Calculated properties

At the r2SCAN+D3(BJ) level, BFSe in Amm2, no. 38 (in the BSF lattice) shows a computed minimum vertical band gap of 2.689 eV. At the DFT-PBEsol level, AlHf2N3 in Immm, no. 71 shows a formation energy per atom of -1.54 eV per atom. According to PBE0, BeCd4MgSe2Te4 in C2, no. 5 (uniaxial strain ∥ [010]: -1%) has a computed minimum vertical band gap of 2.408 eV. At the DFT-PBEsol level, Ta4ZrRh in P4/mmm shows a lowest zone-centre optic mode frequency (negative when imaginary) of 67.17 cm⁻¹, a ρ_ph(300 K) in the ab plane of 28.96 μΩ-cm, a phonon resistivity ρ_ph parallel to c at room temperature of 51.95 μΩ-cm, an electron-phonon interaction constant lambda of 0.871 and an electronic MFP λ_e (T = 300 K) of 2.720 nm. According to DFT-r2SCAN, LaRuSi3 in I4mm, no. 107 has a crystallographic density D_x of 5.944 g/cm^3, a mean nearest-neighbour distance of 2.521 Å, an a-axis lattice constant of 4.260 Å, a lattice constant c of 9.985 Å and a ⟨d_NN⟩ (Ru site, 5-fold coordination) of 2.373 Å. Experimentally, it has a = 4.263, c = 9.944 Å (BaNiSn3-type tetragonal, powder X-ray diffraction). According to DFT-PBEsol, Pd2Ge in I4/mmm has a formation energy per atom of -0.47 eV per atom. According to DFT-PBEsol, AgS in C2/m, no. 12 has a computed band-gap energy of 0.00 eV. According to MS1, AlMo2Ti in F-43m, no. 216 has a formation energy per atom of -0.20 eV per atom.